- NiAs-type CuSn: r²SCAN volume 18.6 Å³ per atom [observed: volume 19.33 Å³/atom (diffraction)]